Computed values

Task: estimate the r²SCAN result for trigonal HgGeTeO$_{6}$ in P312.
Answer: density 7.40 g/cm³, energy above competing phases -18 meV/atom and cohesive energy 3.80 eV/atom

Q: What does r²SCAN give for C15 ScIr2 in Fd-3m?
A: The resistivity times mean free path is 20.0 10⁻¹⁶ Ω m², the resistivity times mean free path, along the best axis is 20.0 10⁻¹⁶ Ω m², the resistivity times mean free path, along the worst axis is 20.0 10⁻¹⁶ Ω m² and the spin polarisation of the current, negative for the minority spin is 0.00 %.

Q: What does r²SCAN give for W2C in P-31m?
A: The shear modulus is 175 GPa and the Young's modulus is 451 GPa.
Measurements on W2C (P-31m) find a Young's modulus of 444 GPa (polycrystal, extrapolated to zero porosity from the density dependence).

Task: estimate the r2SCAN with the coupling to phonons result for monoclinic Ho$_{2}$NiSi in P2$_{1}$/m.
Answer: Sommerfeld coefficient γ in r2SCAN, with any correction for spin-orbit coupling 3.22 mJ/(mol K²)

Task: estimate the r²SCAN result for L10-ordered MnGa(100) surface.
Answer: work function 4.0 eV

Task: estimate the r²SCAN result for Ti3C2N in Immm.
Answer: energy of formation -1.3 eV/atom

Task: estimate the Meep, on r2SCAN result for tetragonal LaPd$_{2}$O$_{4}$ in I4$_{1}$/a.
Answer: wire-grid extinction ratio at 248 nm 19.6 dB and wire-grid transmittance at 248 nm 51 %

Q: What does r²SCAN give for hexagonal TiNb$_{3}$S$_{6}$ in P6$_{3}$22?
A: The mean absorption of a small sphere in water from 400 to 700 nm is 10.7 μm² per μm³.

Q: What does the Bethe-Salpeter equation for an X-ray absorption spectrum (on r2SCAN's bands) give for monoclinic MgIn$_{2}$F$_{8}$ in C2/m?
A: The cross-section at the first peak of the F K edge by the Bethe-Salpeter equation is 1.01 Mb.

Task: estimate the r2SCAN+rVV10 result for Lu3InN2 in P63/mmc.
Answer: density 10.86 g/cm³, energy above competing phases 25 meV/atom, cohesive energy 5.92 eV/atom and states at Fermi level 0.29 per eV per atom

Task: estimate the GW (G0W0@r2SCAN) result for Mg2VN3 in Cmc21.
Answer: computed band gap 3.4 eV

Task: estimate the r²SCAN result for the (103) surface of CuHg2GaS4 in I-4.
Answer: surface energy 0.4 J/m2

Q: What does r²SCAN give for tetragonal CaMg$_{4}$Cd$_{2}$ in P4$_{2}$/mnm?
A: The shear modulus is 19 GPa and the Young's modulus is 49 GPa.

Q: What does HSE06 give for orthorhombic LiSrSb in Pnma?
A: The computed band gap is 1.1 eV.

Task: estimate the G0W0@r2SCAN result for orthorhombic SrSi$_{6}$N$_{8}$ in Imm2.
Answer: electrons' onset of fast impact ionisation by G0W0 9.83 eV, computed band gap by G0W0, as the ionisation rates use it 5.24 eV, holes' onset of fast impact ionisation by G0W0 8.8 eV and lifetime of electrons 15 eV above the conduction bottom by G0W0 1.28 fs
In experiments on it, the band gap is 3.6 eV (powder, diffuse reflectance edge).

Q: What does r2SCANh give for monoclinic ordered Ba$_{0.2}$Sr$_{0.8}$O in C2/m?
A: The energy of formation is -2.9 eV/atom.

Task: estimate the HSE06 result for KGaTe2 in I-42d.
Answer: volume 37 Å³/atom

Q: What does Meep, on r2SCAN+rVV10 give for rhombohedral Sb$_{2}$TeI in R$\bar{3}$m (gap: own, wavelength: 193, period: 100, width: 30, height: 150)?
A: The wire-grid extinction ratio at 193 nm is 6.9 dB and the wire-grid transmittance at 193 nm is 20 %.

Task: estimate the r²SCAN result for trigonal Ti$_{4}$Al$_{2}$CO in P$\bar{3}$m1.
Answer: free path beyond which half of the heat is carried at 300 K by the Boltzmann equation in r2SCAN 33.5 nm and share of the heat-carrying phonons' scattering that is by four-phonon collisions at 300 K by the Boltzmann equation in r2SCAN 9.7 %

Q: What does r²SCAN give for Nb4CoP in P4/mcc?
A: The density is 8.18 g/cm³, the energy above competing phases is 76 meV/atom, the cohesive energy is 6.07 eV/atom and the states at Fermi level is 0.76 per eV per atom.
Experiment gives it a density of 8.2 g/cm³ (Nb4CoSi type, X-ray density, X-ray diffraction).

Task: estimate the ensemble Monte Carlo (on r2SCAN's valleys corrected by HSE06, with an input set by hand) result for orthorhombic ordered Mg$_{0.5}$Cd$_{0.25}$Zn$_{0.25}$O in Pmn2$_{1}$ (bands: hse06, direction: fastest, kelvin: 300, field: 300, length: 50, mass: 0.278, screening: 0.1357) (remark: with an input chosen by hand).
Answer: maximum drift velocity of electrons 2.40 10⁷ cm/s, field at which electrons reach 90% of their maximum velocity 290 kV/cm, drift velocity of electrons at 300 kV/cm 2.22 10⁷ cm/s, mean energy of electrons at 300 kV/cm 0.278 eV, mean velocity of electrons over their first 50 nm at 300 kV/cm 2.10 10⁷ cm/s and electron mobility along the field by Monte Carlo 320 cm²/(V s)

Task: estimate the r²SCAN result for triclinic LiMn$_{6}$O$_{12}$ in P1.
Answer: net moment 0.0 μB/atom

Q: What does r2SCAN+rVV10 give for the (100) surface of SrAg2GeSe4 in I222?
A: The surface energy is 0.4 J/m2.

Q: What does Boltzmann equation in PET-OMat, on a structure that the potential relaxed and DFT didn't give for orthorhombic Cu$_{2}$NiTeO$_{6}$ in Ibca (temperature: 300) (remark: without scattering by spins)?
A: The mean lattice thermal conductivity at 300 K by the Boltzmann equation in a learned potential is 1.86 W/(m K), the lattice thermal conductivity in its best direction at 300 K by the Boltzmann equation in a learned potential is 2.11 W/(m K), the lattice thermal conductivity in its worst direction at 300 K by the Boltzmann equation in a learned potential is 1.70 W/(m K), the ratio of the best direction's lattice thermal conductivity to the worst's at 300 K by the Boltzmann equation in a learned potential is 1.24, the mean lattice thermal conductivity with one isotope of each element at 300 K by the Boltzmann equation in a learned potential is 1.87 W/(m K) and the lattice thermal conductivity along a at 300 K by the Boltzmann equation in a learned potential is 1.70 W/(m K).